r2SCAN+rVV10 predicts that Sr₆N₂Te₃ (R3̄c) (remark: without LO-TO splitting) has a highest zone-center phonon of 460 cm-1.

r2SCAN+rVV10 gives Bi₂Sn₃Se₆ (R3̄m) (remark: without LO-TO splitting) a highest zone-center phonon of 174 cm-1.

r2SCAN+rVV10 predicts that RbBiSiS4 (P21/c) (remark: without LO-TO splitting) has a highest zone-center phonon of 554 cm-1.

r2SCAN+U+rVV10 predicts that MgV8O20 (Pm) (remark: without LO-TO splitting) has a highest zone-center phonon of 1088 cm-1.

r2SCAN+rVV10 gives Ba₂GeTe₅ (Cm) (remark: without LO-TO splitting) a highest zone-center phonon of 239 cm-1.

r2SCAN+rVV10 predicts that Cd(OH)Cl (P63mc) (remark: without LO-TO splitting) has a highest zone-center phonon of 3719 cm-1.

r2SCAN+U predicts that Sr₃NiOs₂O₉ (P3̄m1) (remark: has imaginary modes; without LO-TO splitting) has a highest zone-center phonon of 813 cm-1.

PBEsol+U gives hematite (Fe₂O₃) (remark: without LO-TO splitting) a highest zone-center phonon of 633 cm-1. Measurements on it find a highest zone-centre phonon of 614 cm⁻¹ (corundum-type alpha, powder, Raman).

r2SCAN gives quartz (SiO₂) (P3₂21) (remark: without LO-TO splitting) a highest zone-center phonon of 1164 cm-1. Measurements on it find a highest zone-centre phonon of 1157 cm⁻¹ (1.5 K, infrared reflectivity fit).

r2SCAN+U+rVV10 predicts that Co₃TeO₈ (R3̄m) (remark: without LO-TO splitting) has a highest zone-center phonon of 670 cm-1.

r2SCAN+U gives RbFeCr2O8 (Pnma) (remark: without LO-TO splitting) a highest zone-center phonon of 1059 cm-1.

r2SCAN predicts that BiGa₂RuO₈ (Cmmm) (remark: without LO-TO splitting) has a highest zone-center phonon of 766 cm-1.